First-principles data

* α-lithium aluminium oxide, (11-20) biaxial strain, ε = +0.5%: HSE06@PBE calculated smallest direct gap 8.713 eV
* rhombohedral Al2 Ga1 In1 O6 (No. 146), under uniaxial strain of +2% in the [0001] direction: vdW-DF-cx calculated smallest direct gap 3.357 eV
* hexagonal copper aluminium disulphide (No. 194): MS2 calculated smallest direct gap 1.901 eV; vs measured: CuAlS2 (I-42d): band gap = 3.58 eV (single crystal, A exciton series limit, low temperature, exciton reflectivity)
* monoclinic caustic soda, under uniaxial strain of +1.5% in the [010] direction: hybrid DFT (HSE06) calculated smallest direct gap 4.803 eV
* alpha-trisilicon tetranitride (No. 159): WC calculated smallest direct gap 4.638 eV; vs measured: optical gap = 5.6 eV (powder, diffuse reflectance edge)
* monoclinic Al1 In3 N4 (No. 7), (001) biaxial strain, ε = +2%: HSE06@PBE calculated smallest direct gap 1.157 eV
* tetragonal B1 K1 Li2 N2 (No. 139): GW (G₀W₀@PBE) calculated smallest direct gap 5.849 eV
* rhombohedral sodium hexafluoroarsenate(V) (No. 148): SCAN calculated smallest direct gap 5.862 eV
* GeZrO3 (Pm-3m), on the lattice of SnZrO3: RPBE calculated smallest direct gap 1.809 eV
* monoclinic O6 Si2 Sn1 (No. 15): GLLB-SC calculated smallest direct gap 6.151 eV
* cubic La2O3 (Ia-3): DFT-PBE calculated smallest direct gap 3.706 eV; vs measured: La2O3 (C-form, Ia-3): optical gap = 5.6 eV (film, onset of strong absorption, UV absorption edge)
* rutile hafnium(IV) oxide (No. 136): PBE0@PBE calculated smallest direct gap 6.501 eV; vs measured: HfO2 (monoclinic, P21/c): smallest direct gap = 5.61 eV (powder, 300 K, diffuse reflectance)